Computed values

[WC] ZnTe [P6₄22]: computed lowest direct bandgap = 0.417 eV; vs measured: ZnTe (cubic, F-43m): band gap = 2.25 eV (300 K)
[vdW-DF-cx] wurtzite MgSe [P6₃mc]: computed lowest direct bandgap = 2.688 eV; vs measured: MgSe (zinc blende, F-43m): band gap = 4.05 eV (300 K)
[B3LYP] CaCd₂As₂ [P3̄m1], on the lattice of CaCd2P2: computed lowest direct bandgap = 1.772 eV
[RPBE] GeSi₃ [P3m1], +2.4% biaxial strain in the (0001) plane, other dimensions held: computed lowest direct bandgap = 0.173 eV
[HSE06@PBE] 2H-GaS: computed lowest direct bandgap = 2.445 eV; vs measured: smallest direct gap = 2.92 eV (modulated reflectance at room temperature)
[GW (G0W0 from PBE)] cubic BaSnO₃, started as P4mm: computed lowest direct bandgap = 2.507 eV; vs measured: smallest direct gap = 3.1 eV (cubic perovskite, single crystal, optical transmission)
[SCAN] In₄GaAlAs₆ [P3m1]: computed lowest direct bandgap = 0.213 eV
[revTPSS] Mg2CdZnO4 [R3m], at 1.5 GPa: computed lowest direct bandgap = 1.380 eV
[PW91] InAlP₂ [P4̄m2], +0.5% biaxial strain in the (001) plane: computed lowest direct bandgap = 1.541 eV; vs measured: In0.5Al0.5P (zincblende random alloy, F-43m): smallest direct gap = 2.6 eV (film, low-temperature optical absorption)
[GW (G0W0 from PBE)] NaBiSn₂O₆ [P4mm]: computed lowest direct bandgap = 2.918 eV
[GW (G0W0 from PBE)] wurtzite AlN [P63mc]: computed lowest direct bandgap = 5.653 eV; vs measured: band gap = 6.3 eV (2H wurtzite, direct)
[PBEsol] SrH₂ [Fm3̄m]: computed lowest direct bandgap = 2.599 eV